Task: estimate the DFT-HSE06 result for ZrNb2W3 (P4/mmm, no. 123).
Answer: density of electronic states g(E) within roughly 0.2 eV on either side of the Fermi level 0.857 states/eV per atom

Task: estimate the HSE03 result for GaAl3P2Bi2 (R3m, no. 160) (under biaxial strain of -0.75% in the (0001) plane).
Answer: calculated band gap 0.00 eV

Measurements on NiMoO4 (P2/c) find a band gap of 1.7 eV (polycrystal, 295 K, optical reflectance edge).
Task: estimate the DFT-PBEsol result for wolframite-type nickel molybdate (remark: not the ground state; doubtful: the gap is so narrow that the bands may be crossed or inverted).
Answer: calculated band gap 0.10 eV

Q: What does MACE-MPA-0 (machine-learned potential) give for SrPt3P (I4mm, no. 107)?
A: The ΔE_f is -0.82 eV atom⁻¹.

Task: estimate the DFT-HSE06 result for Au3VSe4 (P-43m, no. 215) (under biaxial strain of +1.5% in the (110) plane).
Answer: calculated direct band gap 1.505 eV, strain energy per atom 2.077 meV atom⁻¹ and ⟨σ_∥⟩ (tension positive) 0.791 GPa

Q: What does N12 give for BaCaS2 (P63/mmc)?
A: The ΔE_f is -1.93 eV atom⁻¹.

Experiment gives unstrained In2S3 (beta, I41/amd) a highest zone-centre phonon of 368 cm⁻¹ (300 K, Raman).
Q: What does DFT-r2SCAN give for corundum-type indium(III) sulfide (under biaxial strain of +1% in the (10-10) plane) (remark: without LO-TO splitting)?
A: The highest-frequency Γ mode without LO–TO splitting is 335 1/cm.

Task: estimate the DFT-PBEsol result for Ga4P3Sb (Amm2, no. 38) (lattice parameters set to In4P3Sb values) (remark: without LO-TO splitting).
Answer: highest-frequency Γ mode without LO–TO splitting 271 1/cm

Q: What does AM05 give for Mg5ZnS2Te4 (P3m1, no. 156) (under biaxial strain of -1.2% in the (0001) plane)?
A: The strain energy per atom is 1.680 meV atom⁻¹ and the ⟨σ_∥⟩ (tension positive) is -0.955 GPa.

Task: estimate the DFT-PBEsol result for BaMg2Ag2 (I4/mmm).
Answer: calculated band gap 0.00 eV

As measured, ZnSnO3 (phase not stated) has a band gap of 3.5 eV (1e+20 carriers per cm³).
Q: What does r2SCANh+SOC give for ZnSnO3 (C2/m)?
A: The calculated band gap is 3.01 eV.

Task: estimate the N12 result for Zn2ZrTiO6 (R3, no. 146).
Answer: volume per atom 10.8 Å³/atom

Task: estimate the DFT-r2SCAN result for Cs4AgI3 (Cmmm, no. 65) (at 4 GPa).
Answer: unit-cell edge length a 11.56 Å, b lattice parameter 14.22 Å, lattice parameter c 4.271 Å, crystallographic density D_x 4.822 g/cm3, mean NN distance 3.530 Å and shortest Ag nearest-neighbour distance 3.474 Å

Task: estimate the DFT-PBEsol result for HgTl2PbCl4 (C2/m, no. 12) (remark: without LO-TO splitting).
Answer: highest-frequency Γ mode without LO–TO splitting 196 1/cm

Task: estimate the DFT-HSE06 result for SnGeSi (C2/m, no. 12) ((100) plane strained biaxially by -2.4%, remaining dimensions unchanged) (remark: without LO-TO splitting).
Answer: highest-frequency Γ mode without LO–TO splitting 478 1/cm

Q: What does DFT-HSE06 give for ScRhPdCd (F-43m)?
A: The volume per atom is 16.7 Å³/atom.